Computed values

Ag14 As1 (C2/m, monoclinic) by r2SCAN -> K_0 100 GPa
wurtzite CdO (P63mc, hexagonal), (10-10) surface plane, on: cation by r2SCAN (remark: with the H2O split) -> adsorption energy E_ads of H2O on a surface metal or metalloid cation -1.30 eV
La15 Ni8 O32 Sr1 (Cm, monoclinic) by r2SCAN+U -> formation energy -3.0 eV per atom
triclinic CuWO4 by r2SCAN -> maximum local moment m_max 0.68 μ_B, saturation magnetic polarisation J_s 0.00 T, energy advantage of parallel spin alignment over the best alternative arrangement -15 meV per magnetic atom; vs observed: ordered moment 0.67 μB (triclinic cuproscheelite, for Cu)
Ge3 Se2 Te1 (Pnma, orthorhombic), hydrogen in an interstitial position by the study of a defect (r2SCAN+rVV10, against HSE06's band edges) -> defect formation energy (DFE) with E_F at the center of the band gap, under defect-favoring growth conditions 1.42 eV
Ca1 Ge3 La1 (Cmcm, orthorhombic) by r2SCAN -> formation energy -0.7 eV per atom
Cu1 P1 Zn1 (F-43m, cubic) by PBEsol -> G 38 GPa, modulus of elasticity in tension 103 GPa
Be1 Li2 O2 (Ibam, orthorhombic), neutral vacant oxygen site, O-rich growth conditions by r2SCAN -> formation energy 7.4 eV
Mg2Sn3Se5S3 (P213), interstitial Cu by r2SCAN+rVV10 (remark: may include the filling of a band) -> Cu binding energy (one added atom) 0.14 eV
Ce1 Fe1 Ge2 (Immm, orthorhombic) by r2SCAN -> maximum local moment m_max 2.17 μ_B, saturation magnetic polarisation J_s 0.00 T, Fermi-level spin polarization magnitude 0.00 %
Bi3 Pd1 (I4/mmm, tetragonal) by LDA -> theoretical density 11.14 g/cm^3, E_hull (compound itself excluded from the hull) 50 meV per atom, total density of states (TDOS) at E_F 0.39 per eV per atom
As3 Ge1 La1 Rh6 (P-6m2, hexagonal) by r2SCAN -> theoretical density 10.03 g/cm^3, E_hull (compound itself excluded from the hull) -6 meV per atom, crystal binding energy relative to isolated atoms 5.25 eV per atom, total density of states (TDOS) at E_F 0.50 per eV per atom
Cu3 S3 Sc1 (P-31m, trigonal) by r2SCAN -> magnetization M 0.0 Bohr magnetons per atom
In2 O3 (Pna21, orthorhombic) by r2SCAN+rVV10 -> theoretical density 6.90 g/cm^3, E_hull (compound itself excluded from the hull) 86 meV per atom, crystal binding energy relative to isolated atoms 4.59 eV per atom; vs observed: In2 O3 (D5_3, Ia-3): density 7.179 g/cm³; In2 O3 (Ia-3): cohesive energy 4.46 eV per atom (heats of formation)
As4 Ga10 Te12 Zn3 (P-43n, cubic) by r2SCAN+rVV10 -> G 29 GPa, modulus of elasticity in tension 71 GPa
N7 Ta6 W1 (P-6, hexagonal), (21-30) surface plane by r2SCAN -> surface energy γ 3.0 J m-2